DFT results

[PET-MAD-S 1.6 (machine-learned potential)] Zn2Hg2SeSTe2 (#6): formation enthalpy = -0.43 eV atom⁻¹
[r2SCAN+rVV10] SnSb2Te4 (#166), atomically thin sheet, 1 layer (remark: doubtful: it includes the strain energy of another functional's geometry): formation enthalpy = -0.13 eV atom⁻¹
[PBE] HfZrO4 (P21/m) (remark: doubtful: it includes the strain energy of another functional's geometry): formation enthalpy = -3.43 eV atom⁻¹
[MACE-MPA-0+D3(BJ) (machine-learned potential)] indium monotelluride (#194): formation enthalpy = -0.27 eV atom⁻¹; vs measured: InTe (I4/mcm): formation enthalpy = -71.2 kJ/mol, or -0.369 eV/atom (298.15 K, direct synthesis in a calorimetric bomb)
[LDA] Mo3CrN4 (P-3m1) (remark: doubtful: it includes the strain energy of another functional's geometry): formation enthalpy = -0.86 eV atom⁻¹
[r2SCAN] Al3NiCoRh (#71) (remark: doubtful: it includes the strain energy of another functional's geometry): formation enthalpy = -0.79 eV atom⁻¹
[r2SCAN] Mg3Si2GeP6 (#157): formation enthalpy = -0.29 eV atom⁻¹
[PBE] Al3P2As (Cm): formation enthalpy = -0.58 eV atom⁻¹
[PBE] In5AlN3P3 (#157): formation enthalpy = 0.01 eV atom⁻¹
[LDA] In4PAs3 (#38): formation enthalpy = -0.21 eV atom⁻¹
[PBE] Ba2ZrTiO6 (Fm-3m): formation enthalpy = -3.19 eV atom⁻¹
[optB86b-vdW] Al6NiRh3RuIr (#69) (remark: doubtful: it includes the strain energy of another functional's geometry): formation enthalpy = -0.93 eV atom⁻¹